PET-OMat-S+D3(BJ) (machine-learned potential) run on KHF2 [I4/mcm], -0.75% uniaxial strain along [100] finished: average volume per atom = 13.6 A^3/atom; vs lab value: unstrained KHF2 (I4/mcm): volume 13.68 Å³/atom (diffraction)
PBEsol run on orthorhombic Si₃ZrO₈ [Cmmm] finished: average volume per atom = 9.6 A^3/atom
MACE-MPA-0 (machine-learned potential) run on ZrSiO4 [C2/m] finished: average volume per atom = 12.5 A^3/atom; vs lab value: ZrSiO4 (I41/amd): volume 10.90 Å³/atom (diffraction)
PBE run on tetragonal ordered ZrIn₁.₅Al₁.₅ [P4̄m2], -1.5% [001] uniaxial strain finished: average volume per atom = 19.9 A^3/atom
revPBE+D3(BJ) run on rhombohedral ordered Ga₀.₅Al₀.₅P [R3m] finished: average volume per atom = 19.8 A^3/atom
SevenNet-0+D3(BJ) (machine-learned potential) run on kyanite (Al₂SiO₅), +1.5% [001] uniaxial strain finished: average volume per atom = 9.3 A^3/atom; vs lab value: unstrained Al2SiO5 (P-1): volume 9.19 Å³/atom (diffraction)
MACE-MPA-0 (machine-learned potential) run on cubic Ag-Ni-Sn compound Ag₂NiSn [F4̄3m] finished: average volume per atom = 17.1 A^3/atom
PET-OMat-S+D3(BJ) (machine-learned potential) run on orthorhombic ordered Sn₀.₂₅Ge₀.₇₅O₂ [Immm], -0.8% [010] uniaxial strain finished: average volume per atom = 10.2 A^3/atom
PBEsol run on monoclinic Ni-Fe compound Ni₃Fe [C2/m] finished: average volume per atom = 10.6 A^3/atom; vs lab value: Ni3Fe (Pm-3m): volume 11.14 Å³/atom (diffraction)
SevenNet-l3i5 (machine-learned potential) run on CuNi3In2 [P-6m2], -0.5% biaxial strain in the (0001) plane finished: average volume per atom = 15.9 A^3/atom
PET-OMat-S (machine-learned potential) run on alpha-cristobalite SiO₂, -1% (100) biaxial strain finished: average volume per atom = 15.0 A^3/atom; vs lab value: unstrained SiO2 (P41212): volume 14.36 Å³/atom (301 K, diffraction)
PBE run on tetragonal ordered Sr₀.₅Ca₀.₅CuSe₂ [P4/mmm], -1.5% (100) biaxial strain finished: average volume per atom = 23.9 A^3/atom
PET-OMat-S (machine-learned potential) run on hexagonal ordered W₀.₅Mo₀.₅Co₃ [P6̄m2], -0.8% (112̄0) biaxial strain finished: average volume per atom = 11.4 A^3/atom
PET-OMat-S+D3(BJ) (machine-learned potential) run on trigonal ordered MoS₀.₅Se₁.₅ [P3̄m1], -0.8% (0001) biaxial strain finished: average volume per atom = 18.9 A^3/atom
Stillinger-Weber (force field) run on trigonal Cd₃Hg₃Se₂Te₄ [P3m1] finished: average volume per atom = 31.7 A^3/atom
SevenNet-0 (machine-learned potential) run on open-framework Si (Si24) [Cmcm], +1.5% (100) biaxial strain finished: average volume per atom = 22.4 A^3/atom; vs lab value: unstrained Si (Fd-3m): volume 20.02 Å³/atom (298 K, diffraction)